Computed values

According to WC, ordered In₀.₂₅Ga₀.₂₅Al₀.₅N [P3m1, no. 156] ([11̄00] axis strained uniaxially by +1%) has a calculated smallest direct gap of 1.211 eV.
Experiment gives KIO3 (monoclinic) a formation enthalpy of -500 kJ/mol. At the PBE level, rhombohedral KIO3 [R3m] (started as R3) shows a formation energy of -0.9 eV per atom.
At the PBEsol level, chalcopyrite BeSiN₂ ([001] axis strained uniaxially by -1.6%) (remark: without LO-TO splitting) shows a highest zone-center phonon of 888 cm⁻¹.
According to LDA, MgGeN2 [R3m] has a formation energy of -0.6 eV per atom.
According to HSE06@PBE, Cd₂MgS₂Se [Imm2, no. 44] has a calculated band gap of 2.5 eV.
According to PBE, gallium scandium nitride (Ga₂ScN₃) [P6₃mc, no. 186] has an elastic constant C13 of 96.18 GPa, an elastic constant C33 of 263.7 GPa, an elastic constant C44 of 51.46 GPa, a Poisson's ratio (Hill average) of 0.306, a longitudinal speed of sound in a polycrystal of 7.062 km/s and a transverse speed of sound in a polycrystal of 3.730 km/s.
According to r²SCAN+rVV10, Nb2Se5 [I4/mmm] has a density of states within about 0.2 eV of the Fermi level of 0.499 states/eV per atom.
According to PBE, YTaP₂Cl₂ [R3̄m, no. 166] (under 6 GPa pressure) has a volume of 19 Å³ per atom.
According to PBEsol, ordered In₀.₇₅Al₀.₂₅As [R3m, no. 160] has a volume of 27 Å³ per atom.
At the PBEsol level, lithium strontium niobium selenide (Li₂SrNb₂Se₇) [I4/mmm, no. 139] shows a density of 5.183 g/cm³, a mean distance to the nearest neighbour of 2.602 Å, a lattice constant a of 5.115 Å, a lattice constant c of 20.57 Å and a mean distance from the Se site to its first shell of neighbours of 2.553 Å.
According to PBE+D3(BJ), SnSSe [C2/m, no. 12] ([010] axis strained uniaxially by +1%) has a calculated smallest direct gap of 0.955 eV.
Experiment gives AlN (F-43m) a highest zone-centre phonon of 646 cm⁻¹ (film, infrared spectroscopic ellipsometry). According to PBE, zinc-blende AlN ([001] axis strained uniaxially by -2%) (remark: without LO-TO splitting) has a highest zone-center phonon of 646 cm⁻¹.
When CdTe (F-43m) is measured, the volume is 34.01 Å³/atom (diffraction). At the Stillinger-Weber (force field) level, zinc-blende CdTe shows a volume of 34 Å³ per atom.
As measured, SiO2 (P3221) has a formation enthalpy of -910.7 kJ/mol (alpha quartz, single crystal, 298.15 K). According to LDA, α-quartz SiO₂ has a formation energy of -3.1 eV per atom.
According to PBE+D3(BJ), ordered AgCl₀.₅I₀.₅ [P4mm, no. 99] (remark: without LO-TO splitting) has a highest zone-center phonon of 163 cm⁻¹.
According to r2SCAN, ordered IrSi₀.₂₅Ge₀.₇₅ [Pm, no. 6] has a density of states within about 0.2 eV of the Fermi level of 0.491 states/eV per atom.